Calculated properties

## alpha-B6O
HSE06+D3 results
modulus of elasticity in shear (isotropic): 226 GPa
Young's modulus of a randomly oriented polycrystal: 520 GPa
isotropic Poisson's ratio: 0.149
single-crystal elastic constant C11: 638 GPa
single-crystal elastic constant C12: 136 GPa
single-crystal elastic constant C13: 51.2 GPa
measured: shear modulus 204 GPa (isotropic average), Young's modulus 459 GPa (ceramic, 298 K, with <1% B2O3, extrapolated to zero porosity)

## B2 TiNi (Pm-3m)
revTPSS results
modulus of elasticity in shear (isotropic): 34.3 GPa
Young's modulus of a randomly oriented polycrystal: 96.7 GPa
isotropic Poisson's ratio: 0.411
single-crystal elastic constant C11: 203 GPa
single-crystal elastic constant C12: 169 GPa
single-crystal elastic constant C13: 169 GPa
measured: Young's modulus 83 GPa (austenite, approximate), Poisson's ratio 0.33 (austenite), C11 180 GPa (B2), C12 150 GPa (B2); TiNi (phase not stated): shear modulus 27 GPa (parent (austenite) phase)

## orthorhombic SbZn
DFT-PBEsol results
modulus of elasticity in shear (isotropic): 31.7 GPa
Young's modulus of a randomly oriented polycrystal: 80.1 GPa
isotropic Poisson's ratio: 0.264
single-crystal elastic constant C11: 98.2 GPa
single-crystal elastic constant C12: 35.0 GPa
single-crystal elastic constant C13: 35.4 GPa
measured: shear modulus 30.6 GPa (polycrystal, 295 K, from ultrasonic speeds and density), Young's modulus 80.6 GPa (single crystal, 300 K, Hill average of ultrasonic elastic constants), Poisson's ratio 0.253 (single crystal, 300 K, Hill average of ultrasonic elastic constants)

## HgIn2Te4 (I-42m, no. 121)
r2SCAN0 results
modulus of elasticity in shear (isotropic): 15.6 GPa
Young's modulus of a randomly oriented polycrystal: 39.6 GPa
isotropic Poisson's ratio: 0.269
single-crystal elastic constant C11: 42.7 GPa
single-crystal elastic constant C12: 27.1 GPa
single-crystal elastic constant C13: 19.9 GPa
measured: C11 43.1 GPa (defect stannite, single crystal, 77 K or room temperature, ultrasonic pulse superposition), C12 25.4 GPa (defect stannite, single crystal, 77 K or room temperature, ultrasonic pulse superposition), C13 21.8 GPa (defect stannite, single crystal, 77 K or room temperature, ultrasonic pulse superposition)

## hcp Mg
DFT (LDA) results
modulus of elasticity in shear (isotropic): 19.9 GPa
Young's modulus of a randomly oriented polycrystal: 51.2 GPa
isotropic Poisson's ratio: 0.287
single-crystal elastic constant C11: 67.0 GPa
single-crystal elastic constant C12: 30.4 GPa
single-crystal elastic constant C13: 23.5 GPa
measured: shear modulus 17.3 GPa (hcp, polycrystal), Young's modulus 45 GPa (soft), Poisson's ratio 0.29 (>99% pure), C11 59.2 GPa (hexagonal, single crystal, 298 K, adiabatic), C12 26.2 GPa (experimental value quoted from the AIP Handbook), C13 21.4 GPa (single crystal, 298 K, adiabatic, ultrasonic pulse)

## zinc-blende AlP (F-43m)
rev-vdW-DF2 results
modulus of elasticity in shear (isotropic): 47.1 GPa
Young's modulus of a randomly oriented polycrystal: 119 GPa
isotropic Poisson's ratio: 0.264
single-crystal elastic constant C11: 126 GPa
single-crystal elastic constant C12: 63.1 GPa
single-crystal elastic constant C13: 63.1 GPa

## wurtzite BeO (P63mc, no. 186)
revPBE results
modulus of elasticity in shear (isotropic): 150 GPa
Young's modulus of a randomly oriented polycrystal: 360 GPa
isotropic Poisson's ratio: 0.201
single-crystal elastic constant C11: 413 GPa
single-crystal elastic constant C12: 110 GPa
single-crystal elastic constant C13: 78.8 GPa
measured: shear modulus 159.2 GPa, Young's modulus 345 GPa (ceramic, 99.5% pure), Poisson's ratio 0.26 (hexagonal, ceramic, 99.5% pure), C11 460 GPa (from X-ray data), C12 126.5 GPa (single crystal, 300 K), C13 88.48 GPa (single crystal)

## CsH2PO4 (P21/m)
HSEsol results
modulus of elasticity in shear (isotropic): 11.0 GPa
Young's modulus of a randomly oriented polycrystal: 28.7 GPa
isotropic Poisson's ratio: 0.307
single-crystal elastic constant C11: 100 GPa
single-crystal elastic constant C12: 10.5 GPa
single-crystal elastic constant C13: 11.0 GPa

## strontiofluorite (F2Sr)
optB86b-vdW results
modulus of elasticity in shear (isotropic): 34.2 GPa
Young's modulus of a randomly oriented polycrystal: 88.4 GPa
isotropic Poisson's ratio: 0.294
single-crystal elastic constant C11: 123 GPa
single-crystal elastic constant C12: 45.7 GPa
single-crystal elastic constant C13: 45.7 GPa
measured: shear modulus 34.6 GPa (fluorite, single crystal), Young's modulus 89 GPa, Poisson's ratio 0.29, C11 123.5 GPa (fluorite, single crystal, 300 K, ultrasonic), C12 45 GPa

## scheelite-type O4PbW
DFT-r2SCAN results
modulus of elasticity in shear (isotropic): 26.5 GPa
Young's modulus of a randomly oriented polycrystal: 71.2 GPa
isotropic Poisson's ratio: 0.344
single-crystal elastic constant C11: 115 GPa
single-crystal elastic constant C12: 71.6 GPa
single-crystal elastic constant C13: 54.4 GPa

## hexagonal B2Mg
revPBE+D3 results
modulus of elasticity in shear (isotropic): 136 GPa
Young's modulus of a randomly oriented polycrystal: 317 GPa
isotropic Poisson's ratio: 0.166
single-crystal elastic constant C11: 456 GPa
single-crystal elastic constant C12: 57.5 GPa
single-crystal elastic constant C13: 39.8 GPa
measured: shear modulus 115.3 GPa (ceramic, resonant ultrasound spectroscopy), Young's modulus 273.5 GPa (ceramic, resonant ultrasound spectroscopy), Poisson's ratio 0.183 (ceramic, resonant ultrasound spectroscopy)

## α-AgGaO2 (R-3m, no. 166)
SCAN results
modulus of elasticity in shear (isotropic): 51.7 GPa
Young's modulus of a randomly oriented polycrystal: 140 GPa
isotropic Poisson's ratio: 0.355
single-crystal elastic constant C11: 264 GPa
single-crystal elastic constant C12: 87.3 GPa
single-crystal elastic constant C13: 81.7 GPa